Formula  Space group  Case  measured  Method  Remark  Result
TiCo4Pt  F-43m  -1% biaxial strain in the (111) plane  -  PBEsol  -  length of lattice vector a 6.559 Å; theoretical density 11.27 g cm⁻³; mean distance to the closest neighbouring atom 2.436 Å; shortest Co–neighbor distance in the first coordination shell 2.296 Å; d$_{max}$ from Co to its first coordination shell 2.347 Å; strain along the (111) plane normal 0.968 %
TaGeW2Si2  Amm2  at 5 GPa  -  HSE06  -  electronic DOS in a window of about ±0.2 eV centered on the Fermi energy 0.440 states/eV per atom
W$_3$Mo$_3$Ni$_2$ intermetallic  P4mm  -  -  r2SCAN  -  length of lattice vector a 3.861 Å; unit-cell edge length c 7.739 Å; theoretical density 13.77 g cm⁻³; mean distance to the closest neighbouring atom 2.719 Å
hafnium indium oxide Hf$_2$InO  P6$_3$/mmc  -  -  SevenNet-0 (machine-learned potential)  doubtful: it relaxed to a cell whose proportions differ from the given one's by over 8%  Voigt–Reuss–Hill shear modulus 34.59 GPa; E$_{Hill}$ 96.96 GPa; c$_{11}$ 223.7 GPa; c$_{12}$ 128.8 GPa; c$_{13}$ 156.2 GPa; c$_{33}$ 164.4 GPa
iron palladium boride FePdB$_2$  Imma  -  -  MACE-MPA-0 (machine-learned potential)  without LO-TO splitting  highest-frequency Γ mode without LO–TO splitting 592 1/cm
Ba$_2$Ag$_2$ZrSe$_4$S  Cm  -  -  GW (G0W0 from r²SCAN)  -  computed lowest direct band-gap energy E$_{dir}$ 1.347 eV
C$_6$H$_8$N$_2$O$_2$  P2$_1$/c  -  -  optB88-vdW  -  directionally averaged hole effective mass (harmonic mean) 3.037 mₑ
CsRbBi2O5  P1  -  -  PBEsol  -  average volume per atom 23 Å3/atom
NaAlS2  P-3m1  -  -  HSE06  without LO-TO splitting  highest-frequency Γ mode without LO–TO splitting 457 1/cm
Pd$_8$Ni$_3$Pt intermetallic  P1  -0.8% uniaxial deformation along [100]  -  EAM (force field)  -  strain energy 0.369 meV per atom; axial stress under uniaxial loading (tensile positive) -1.039 GPa
Mo$_4$Te$_5$S$_3$  Cm  -  -  HSE06  -  computed lowest direct band-gap energy E$_{dir}$ 1.396 eV
cesium tetrafluoroaurate  P4/mmm  -  -  SevenNet-0 (machine-learned potential)  -  average volume per atom 21 Å3/atom
CaSnS2  P4/mmm  -  -  PBEsol  -  frequency of the lowest Γ-point optical mode (negative values denote imaginary frequencies) 67.86 1/cm
Mn5HgSe3Te3  P3m1  -  -  PBEsol  -  computed band-gap energy 0.0 eV
tetragonal CaTiO3  I4/mcm  -  volume = 11.76 Å³/atom (298 K, diffraction)  PBEsol  -  average volume per atom 11 Å3/atom
hexagonal delafossite YCuO$_2$  -  -2.4% equibiaxial strain in (10$\bar{1}$0)  -  G0W0+BSE  -  E$_b$ (lowest direct exciton) 0.890 eV; excitation energy of the lowest-lying bright excitonic state 3.625 eV; index of refraction n at a wavelength of 589 nm accounting for electron-hole attraction 2.320
Co$_5$Cu$_2$Ag$_7$ intermetallic  P4/mmm  -  -  MACE-MPA-0 (machine-learned potential)  -  c$_{44}$ 66.55 GPa; isotropic Poisson ratio (VRH) 0.326; isotropic aggregate V$_P$ 4.365 km/s; polycrystalline shear wave velocity 2.219 km/s; Debye temperature from elastic wave velocities 302.1 K
PS$_3$F  Pc  -  -  r²SCANh  -  computed lowest direct band-gap energy E$_{dir}$ 3.292 eV
Pb5S2SeTe2  I4mm  -  -  LAK  -  electron band mass 0.59 mₑ
zinc silicon nitride  R3m  -  -  HSE06  -  computed lowest direct band-gap energy E$_{dir}$ 1.982 eV
MoPt2-type VPt2  Immm  -  -  r2SCAN  -  computed band-gap energy 0.0 eV
NiPd3  Cmmm  on the lattice of PtPd3  -  PBEsol  -  electronic DOS in a window of about ±0.2 eV centered on the Fermi energy 1.785 states/eV per atom; mean Fermi velocity ⟨v$_F$⟩ 2.424 10⁵ m/s; degree of spin polarisation around E$_F$ -61.02 %; Voigt–Reuss–Hill shear modulus 55.78 GPa; E$_{Hill}$ 147.9 GPa; largest atomic spin magnetic moment 0.948 μB
TiMo$_2$ intermetallic  Fd$\bar{3}$m  -  -  MACE-MPA-0 (machine-learned potential)  -  Voigt–Reuss–Hill shear modulus 72.16 GPa; E$_{Hill}$ 193.9 GPa; c$_{11}$ 278.4 GPa; c$_{12}$ 171.6 GPa; c$_{44}$ 88.28 GPa; isotropic Poisson ratio (VRH) 0.344
GeSi$_7$C$_2$  Imm2  -  -  PBEsol  -  average volume per atom 16 Å3/atom